Simulation summary

Q: What does OFR2 give for rhodium germanide (Rh₂Ge) [P6̄2m]?
A: The volume per atom is 14 Å³/atom.
Experimentally, Rh2Ge (Pnma) has a volume of 13.73 Å³/atom (diffraction).

Task: estimate the r2SCAN+D3(BJ) result for hafnium zirconium titanium selenide (HfZrTiSe₆) [P312].
Answer: volume per atom 24 Å³/atom

Task: estimate the hybrid DFT (HSE06) result for Ni3Sn-type Rh₃Mo.
Answer: volume per atom 14 Å³/atom
Experiment gives it a volume of 14.02 Å³/atom (diffraction).

Q: What does PET-OMAD-S (machine-learned potential) give for 211 MAX phase vanadium aluminum carbide?
A: The volume per atom is 12 Å³/atom.

Q: What does DFT (LDA) give for zirconium nickel phosphide (ZrNi₂P₂) [P3̄m1]?
A: The volume per atom is 14 Å³/atom.

Task: estimate the MACE-MPA-0 (machine-learned potential) result for Mg6HgSe3Te4 [R3m].
Answer: volume per atom 32 Å³/atom

Task: estimate the DFT-PBEsol result for lanthanum tantalate [P4/nbm].
Answer: volume per atom 14 Å³/atom
As measured, LaTaO4 (Cmc21) has a volume of 13.63 Å³/atom (diffraction).

Q: What does MACE-MPA-0 (machine-learned potential) give for In₄BAs₂PSb₂ [Cm] ((001)-plane biaxial strain: -1.6%)?
A: The volume per atom is 27 Å³/atom.

Q: What does PET-OMat-S (machine-learned potential) give for MnCu4In [F-43m] (+3% uniaxial strain along [110])?
A: The volume per atom is 14 Å³/atom.

Task: estimate the OFR2 result for SrMgAg₂Zn₂ intermetallic [P3̄m1].
Answer: volume per atom 21 Å³/atom

Q: What does hybrid DFT (HSE06) give for Sn₄CGe₃ [P3m1]?
A: The volume per atom is 25 Å³/atom.

Q: What does CAM-B3LYP+SOC give for chalcopyrite ZnSnP2 [I-42d]?
A: The volume per atom is 23 Å³/atom.